Simulation summary

Ti2BaO5 in C2/m, monoclinic, under 4 GPa pressure by DFT-r2SCAN → lattice parameter a 16.85 angstrom, cell length b 3.877 angstrom, c 9.358 angstrom, ρ 5.240 g/cc, mean nearest-neighbor separation 1.969 angstrom, shortest O nearest-neighbour distance 1.726 angstrom [experiment: Ti2BaO5 (monoclinic, C2) at ambient pressure: density = 5.2 g/cm³ (single crystal)]
orthorhombic NiGe in Pnma, -1.5% uniaxial strain along [001] by DFT-r2SCAN → volume per atom 13 Å³ per atom [experiment: unstrained NiGe (Pnma): volume = 13.40 Å³/atom (diffraction)]
VInO4 in Cmcm, orthorhombic by PET-OMat-S (machine-learned potential) → bulk elastic modulus 76 GPa [experiment: bulk modulus = 69 GPa (CrVO4-type)]
Rb2LiNiF6 in Fm-3m, spins alternating (001) planes by DFT-PBEsol (remark: doubtful: the cells may differ in a second way, such as a distortion that only some of them made, so their differences needn't come from the stated change) → theoretical bandgap energy 0.0 eV
Zn4Pb6Se2TeS7 in Pm, monoclinic by B3LYP → theoretical direct band gap 1.812 eV
TlNO2 in P3121 by DFT-HSE06 → theoretical bandgap energy 3.2 eV
BeSe in P-3m1, trigonal by DFT (LDA) → isotropic shear modulus μ (Hill approximation) 21.14 GPa, E_VRH 53.22 GPa, elastic stiffness constant C11 144.5 GPa, elastic stiffness constant C12 38.93 GPa, elastic stiffness constant C13 5.15 GPa
Cd2AgCe in Fm-3m, cubic by OFR2 → electronic DOS in a window of about ±0.4 eV centered on the Fermi energy 0.976 states/eV per atom, spin polarization near the Fermi level 45.79 %, largest single-site spin moment (m_max) 0.880 Bohr magnetons
Cu3N in Pm-3m by PET-OMat-S (machine-learned potential) → volume per atom 14 Å³ per atom [experiment: volume = 13.87 Å³/atom (diffraction)]
Bi2RuScO6 in P4/mmm, on the lattice of Bi2RuFeO6 by PBEsol+DMFT → theoretical bandgap energy 0.0 eV
CaCd3O4 in Cmmm, orthorhombic, biaxial ε∥ = +0.5%, (001) plane by optB88-vdW → theoretical bandgap energy 0.2 eV
C4H6N2S2Ge in Pmmn, orthorhombic by SevenNet-l3i5+D3(BJ) (machine-learned potential) (remark: doubtful: it relaxed to a cell whose proportions differ from the given one's by over 8%) → formation energy per atom -0.1 eV per atom
YCu4Al2 in I4/mmm, -3.6% biaxial strain in the (001) plane by DFT-r2SCAN → strain perpendicular to the (001) plane 1.728 %
ZnAg2Au3 in Cmmm, orthorhombic by DFT-r2SCAN → volume per atom 17 Å³ per atom
RhTi8 in I4/mmm, tetragonal by MACE-MPA-0 (machine-learned potential) → elastic stiffness constant C11 69.33 GPa, elastic stiffness constant C12 179.4 GPa, elastic stiffness constant C13 102.7 GPa, elastic stiffness constant C33 159.7 GPa, elastic stiffness constant C44 39.26 GPa
VMoTiO6 in P-31c, trigonal by MACE-MPA-0 (machine-learned potential) → volume per atom 11 Å³ per atom